## YCuSn in P4/nmm
HISS+SOC results
volume: 22.0 Å³ per atom

## MgCu6In in P-6m2
PET-OMAD-S (machine-learned potential) results
volume: 13.3 Å³ per atom

## GaPSSe3 in P1, (001)-plane biaxial strain: +1%
DFT-PBEsol results
volume: 24.8 Å³ per atom

## RhCu2Al4 in I4/mmm
DFT-r2SCAN results
volume: 14.4 Å³ per atom

## LaCu2Ga3 in P6/mmm, (10-10)-plane biaxial strain: -1.6%
DFT-HSE06 results
volume: 17.3 Å³ per atom

## HfZrSe2Te2 in Pm
optB88-vdW results
volume: 28.8 Å³ per atom

## CoNiCuAl3 in Amm2
SG4 results
volume: 12.3 Å³ per atom

## Sc2SeI4 in I4/mmm
PET-OMAD-S (machine-learned potential) results
volume: 28.9 Å³ per atom

## BeHgCdSe3 in Imm2
SevenNet-0 (machine-learned potential) results
volume: 25.3 Å³ per atom

## AlB2N3 in Imm2, external pressure of 4 GPa
DFT-PBEsol results
volume: 7.2 Å³ per atom

## lithium orthoniobate in I4/mmm, (110)-plane biaxial strain: -1.5%
DFT-HSE06 results
volume: 8.7 Å³ per atom
observed: unstrained Li3NbO4 (C2/m): volume = 9.48 Å³/atom (300 K, diffraction)

## GaAl3Sb4 in Pmm2
DFT-r2SCAN results
volume: 29.3 Å³ per atom

## Ag2CuTaTe4 in P-42m, at 1.5 GPa
SevenNet-l3i5 (machine-learned potential) results
volume: 30.0 Å³ per atom

## NiPdZn2As2 in P-4m2, -1.5% uniaxial strain along [100]
PET-OMat-S (machine-learned potential) results
volume: 16.5 Å³ per atom

## Sr2AgCd in Amm2
DFT-PBEsol results
volume: 32.2 Å³ per atom

## In3AlAs2SbP in Cm
mBEEF results
volume: 27.8 Å³ per atom

## TaNbMo8 in Cmmm
DFT-PBEsol results
remark: doubtful: it relaxed to a cell whose proportions differ from the given one's by over 8%
volume: 15.7 Å³ per atom

## ReMoS3Te in P3m1
r²SCAN+D3(BJ) results
volume: 19.1 Å³ per atom

## lithium tetrachlorozincate in P-42m
vdW-DF-cx results
volume: 23.2 Å³ per atom
observed: Li2ZnCl4 (Fd-3m): volume = 19.77 Å³/atom (diffraction)

## Au2AgGa in P4/mmm
DFT-PBEsol results
volume: 16.9 Å³ per atom

## Be4SeO7 in F-43m
PET-OMat-S+D3(BJ) (machine-learned potential) results
volume: 8.6 Å³ per atom

## YZrAl in P4/nmm
OFR2 results
volume: 24.4 Å³ per atom

## Cu3NbS2Te2 in Cmm2
DFT-PBEsol results
volume: 22.5 Å³ per atom

## Cd2STe in I-42d
DFT-HSE06 results
volume: 30.0 Å³ per atom